At the r²SCAN level, RuSi [P63/mmc] shows a volume per atom of 14.1 Å³/atom.
According to PBE+U, tetragonal Cu1 Fe1 Li2 O3 [P42/mnm, tetragonal] has a volume per atom of 10.7 Å³/atom.
According to GGA-PBE, hexagonal Co3 Ge2 Si1 Ti3 [P-62m, hexagonal] (+1% biaxial strain in the (0001) plane) has a volume per atom of 13.6 Å³/atom.
According to GGA-PBEsol, Na3Li2F5 [R-3m] (+1.5% uniaxial strain along [0001]) has a volume per atom of 10.7 Å³/atom.
At the PW91 level, Hf2TiVO8 [Cm] shows a volume per atom of 13.5 Å³/atom.
According to r²SCAN, rock-salt AlAs [Fm-3m] has a volume per atom of 18.3 Å³/atom. When AlAs (F-43m) is measured, the volume is 22.67 Å³/atom (diffraction).
At the WC level, trigonal Ag2 Au1 In2 Ni1 [P3m1, trigonal] shows a volume per atom of 17.3 Å³/atom.
At the revPBE level, hexagonal Se1 Sn1 [P63/mmc, hexagonal] shows a volume per atom of 29.0 Å³/atom. Experiment gives Se1 Sn1 (Fm-3m) a volume of 27.27 Å³/atom (diffraction).
According to PET-MAD-S 1.6 (machine-learned potential), Lu2AgTl [Fm-3m] (at 1.5 GPa) has a volume per atom of 23.1 Å³/atom.
According to GGA-PBEsol, Ba2TaIrO6 [P4/mmm] (+1.5% biaxial strain in the (001) plane) has a volume per atom of 13.6 Å³/atom.
According to GGA-PBEsol, rhombohedral Co2 Ni2 Pt1 [R-3m, rhombohedral] (+0.8% biaxial strain in the (0001) plane) has a volume per atom of 11.8 Å³/atom.
According to PET-MAD-S 1.6 (machine-learned potential), WMo2Si6 [C222] (-1% uniaxial strain along [100]) has a volume per atom of 13.2 Å³/atom.